formula; symmetry; system; theory; remark; volume per atom [Å3/atom]; experimental value
orthorhombic LaInO3; Pnma; +1.2% biaxial strain in the (001) plane; PBEsol; -; 14; unstrained LaInO3 (Pnma): volume 13.97 Å³/atom (295 K, diffraction)
O8 Pt1 Se2; No. 12; -; rev-vdW-DF2; -; 15; -
F6 In1 Pd1; No. 2; -; PBEsol; -; 14; -
Ge2 Pd6 Sc1; No. 189; -; r2SCAN; -; 15; -
Sr2Fe2CP2; C2/m; -; PET-OMat-S (machine-learned potential); -; 18; -
Pb2LaTaO6; R-3; -; PBEsol; -; 15; -
Nb7 W1; No. 139; -; PBEsol; -; 17; -
Fe3Mn2Ni; C2/m; at 9 GPa; PBEsol; -; 10; -
W2Se3I2Br2; P1; -; r2SCAN+rVV10; -; 30; -
C1 Mo1 N1 Zr1; No. 160; -; PET-MAD-S 1.6 (machine-learned potential); -; 11; -
P2 Ta1; No. 191; -; PET-MAD-S 1.6 (machine-learned potential); doubtful: it relaxed to a cell whose proportions differ from the given one's by over 8%; 15; -
α-NiMoO₄; -; (001) biaxial strain, ε = +1.6%; MACE-MPA-0 (machine-learned potential); -; 13; -
CuNbO3; C2/m; -; PBEsol; -; 14; volume 13.54 Å³/atom (diffraction)
Au1 Gd1 Ge1; No. 194; -; r2SCAN; -; 22; -
Y6WO12; R-3; at 12 GPa; PET-OMAD-S (machine-learned potential); -; 12; Y6WO12 (R-3) at ambient pressure: volume 13.48 Å³/atom (diffraction)
Co1 Mn1 V6; No. 65; (010) biaxial strain, ε = +1.5%; HSE06; -; 12; -
Ca1 O9 Pb2 Ti3; No. 65; at 4.5 GPa; PET-OMat-S (machine-learned potential); -; 12; -
KTlBa2Br6; R3; -; r2SCAN; -; 43; -
Ge4 Pd3 Sr2 Zn1; No. 115; +0.5% uniaxial deformation along [001]; PET-OMat-S (machine-learned potential); -; 20; -
ZnS; Pm-3m; -; r2SCAN; -; 16; ZnS (16-layer polytype, P63mc): volume 19.78 Å³/atom (diffraction)
NaCl-type InAs; -; -; GFN1-xTB (tight binding); -; 20; InAs (F-43m): volume 27.79 Å³/atom (diffraction)
C5 Hf1 Nb2 Si2; No. 160; -; PBEsol; -; 13; -
Hg1 I1 In1 Te1; No. 156; -; LDA; -; 34; -
Ba1 Pb2 Zn1; No. 139; -; r2SCAN; -; 30; -